Calculated properties

Task: estimate the PBEsol result for CSi2 (Imm2) (remark: without LO-TO splitting).
Answer: highest optical phonon frequency at Γ 747 cm-1

Task: estimate the r²SCAN+rVV10 result for ZrPtSe4 (P2/m) (remark: without LO-TO splitting).
Answer: highest optical phonon frequency at Γ 242 cm-1

Q: What does PBEsol give for a sheet of TaTeSe (remark: without LO-TO splitting)?
A: The highest optical phonon frequency at Γ is 240 cm-1.

Task: estimate the LDA result for magnesium zirconate (MgZrO3) (P4mm) (remark: without LO-TO splitting).
Answer: highest optical phonon frequency at Γ 656 cm-1

Task: estimate the PBEsol result for GeC5 (P3m1) (remark: without LO-TO splitting).
Answer: highest optical phonon frequency at Γ 1238 cm-1

Q: What does PBEsol give for Tl3HgNa4 (P-4m2) (remark: without LO-TO splitting)?
A: The highest optical phonon frequency at Γ is 193 cm-1.

Task: estimate the PET-MAD-S 1.6 (machine-learned potential) result for Al2Ga2Sr (Imm2) (remark: without LO-TO splitting).
Answer: highest optical phonon frequency at Γ 331 cm-1

Task: estimate the MACE-MPA-0 (machine-learned potential) result for Al2CoMo (P4/mmm) (remark: without LO-TO splitting).
Answer: highest optical phonon frequency at Γ 310 cm-1

Task: estimate the PET-OMAD-S (machine-learned potential) result for Ge2Bi2Te5 (Cm) (remark: without LO-TO splitting).
Answer: highest optical phonon frequency at Γ 160 cm-1

Q: What does non-SCC DFTB (tight binding) give for SiO2 (P6422) (remark: without LO-TO splitting)?
A: The highest optical phonon frequency at Γ is 1211 cm-1.
In experiments on SiO2 (rutile (stishovite), P42/mnm), the highest zone-centre phonon is 967 cm⁻¹ (Raman scattering).

Q: What does PBE give for Mg2ZrGeO6 (R3) (remark: doubtful; without LO-TO splitting)?
A: The highest optical phonon frequency at Γ is 649 cm-1.

Q: What does PET-MAD-S 1.6 (machine-learned potential) give for InGa2YN4 (P2/m) (remark: without LO-TO splitting)?
A: The highest optical phonon frequency at Γ is 654 cm-1.